DFT results

Compound & Symmetry & Case & Functional & Remark & Result & experiment \\
\hline
BaCa$_{2}$SeO$_{6}$ & No. 148 & biaxially strained by -1% in the (0001) plane & r2SCAN meta-GGA & - & static dielectric constant 12.9 & - \\
LuSeF & No. 63 & - & HSE06 hybrid DFT & doubtful: it includes the strain energy of another functional's geometry & total energy with respect to the P4/nmm structure -62.36 meV/atom & - \\
MoSi2-type Ti2Zn & I4/mmm & - & HISS & - & frequency of the lowest Γ-point optical mode (negative values denote imaginary frequencies) 203.2 cm⁻¹ & - \\
Mg$_{4}$RhCu & No. 97 & - & r2SCAN meta-GGA & - & lattice parameter a 6.313 Å; lattice parameter c 5.398 Å; theoretical density 4.070 g/cc; mean NN distance 2.691 Å; minimum first-shell distance around Mg 2.691 Å; first-shell Mg bond distance (max.) 3.493 Å & - \\
Ti$_{2}$Pt$_{2}$GePb & No. 160 & - & GGA-PBEsol & - & formation energy -0.68 eV per atom & - \\
SrGaPO & No. 156 & - & r2SCAN meta-GGA & - & orientationally averaged effective hole mass (harmonic average) 0.272 m_0 & - \\
Na$_{2}$HgSiTe$_{4}$ & No. 121 & - & DFT-LDA & - & V/N 33.3 Å^3/atom & - \\
PbGe & Imm2 & - & PET-OMAD-S (machine-learned potential) & metallic, and in good metals electrons carry most of the heat; the lattice part leaves out scattering by electrons, so may be too high & lattice thermal conductivity at 300 K, averaged over x, y and z 4.079 W/(m·K); average κ$_{L}$ at 300 K (isotopically pure) 4.111 W/(m·K) & - \\
LiBaAlSb$_{2}$ & No. 119 & - & GGA-PBEsol & - & formation energy -0.69 eV per atom & - \\
RbPS2 & Cc & - & rev-vdW-DF2 & doubtful & orientationally averaged effective hole mass (harmonic average) 1.587 m_0 & - \\
ordered Hf$_{0.5}$Ti$_{1.5}$Ge & No. 42 & - & r2SCAN meta-GGA & - & V/N 17.0 Å^3/atom & - \\
ordered Rb$_{0.5}$K$_{0.5}$AgSe & No. 164 & - & GGA-PBEsol & - & elastic constant C$_{44}$ 13.71 GPa; Hill-averaged Poisson ratio 0.269; longitudinal wave velocity of the polycrystalline aggregate 3.335 km s⁻¹; transverse elastic wave velocity in the polycrystal 1.876 km s⁻¹; Debye characteristic temperature from elastic data 205.3 K & - \\
Ni$_{3}$Si (trinickel silicide) & No. 221 & shear strain of +4.5% between the [110] and [001] directions & HSE06 hybrid DFT & - & density of states N(E) averaged over approximately E$_{F}$ ± 0.2 eV 0.342 states/eV per atom; average band velocity magnitude at E$_{F}$ 1.932 10⁵ m/s; energy difference ΔE with respect to the unstrained lattice 8.936 meV/atom; shear component of the stress tensor 6.210 GPa & - \\
SrSnO$_{3}$ (strontium stannate) & No. 63 & uniaxially strained by -0.8% along [100] & HISS & - & calculated bandgap energy 5.20 eV & unstrained SrSnO3 (Pnma): band gap 4.1 eV \\
NbMoSi & No. 189 & - & HSE06 hybrid DFT & - & B$_{0}$ 241 GPa & - \\
D022 VNi$_{3}$ & No. 139 & ε = +1.6% along [001], all other strain components zero & GGA-PBEsol & - & density of states N(E) averaged over approximately E$_{F}$ ± 0.2 eV 0.688 states/eV per atom; average band velocity magnitude at E$_{F}$ 2.687 10⁵ m/s; energy difference ΔE with respect to the unstrained lattice 3.038 meV/atom; axial stress under uniaxial loading (tensile positive) 5.415 GPa & - \\